tetragonal ordered Ta0.25Nb1.75Pt (#107) / DFT (r2SCAN) / atomic volume 17.2 Å3/atom
monoclinic Cd1 Te4 V2 (#12) / r2SCAN+rVV10 / density of states within about 0.2 eV of the Fermi energy 0.165 states/eV per atom / spin polarisation of the electronic states near the Fermi level 70.46 % / maximum local spin moment 2.207 μ_B
trigonal S9 Sn4 Te1 Zr1 (#156) / rVV10 / elastic stiffness coefficient c33 34.82 GPa / elastic stiffness coefficient c44 8.36 GPa / isotropic Poisson ratio (VRH) 0.276
tetragonal As2 Bi2 Pd4 Zr3 (#121) / r2SCAN+SOC / calculated band-gap energy 0.39 eV
trigonal Cs1 I3 Tl2 (#164), keeping the CsK2I3 lattice / PBEsol0 (remark: without LO-TO splitting) / highest phonon wavenumber at q = 0 (without LO–TO splitting) 80 1/cm
monoclinic Be1 Cd4 Mg1 S2 Se4 (#8) / hybrid DFT (HSE06) / atomic volume 25.2 Å3/atom
orthorhombic Al1 Mn3 V2 (#65), uniaxial strain ε = +0.8% along [100] / PET-OMat-S (machine-learned potential) / atomic volume 12.3 Å3/atom
tetragonal B1 Ca1 Pd3 (#99), +4.5% [001]/[110] shear strain / DFT (r2SCAN) (remark: without LO-TO splitting) / highest phonon wavenumber at q = 0 (without LO–TO splitting) 522 1/cm
tetragonal Ba1 Cu2 P2 (#129) / OFR2 / calculated band-gap energy 0.00 eV
zircon-type YVO4, +1.5% [001]/[100] shear strain / hybrid DFT (HSE06) / calculated lowest direct bandgap 4.587 eV / E_strain 0.466 meV/atom / σ_shear 0.752 GPa [measured: unstrained YVO4 (zircon, I41/amd): band gap 3.8 eV (single crystal, optical absorption and reflectance)]
B4 MgSe, biaxially strained by +2% in the (0001) plane / PBEsol+D3(BJ) / atomic volume 25.7 Å3/atom
tetragonal Br1 Cl1 O2 Sr2 Zn1 (#107) / r2SCAN+D3(BJ) / calculated band-gap energy 2.33 eV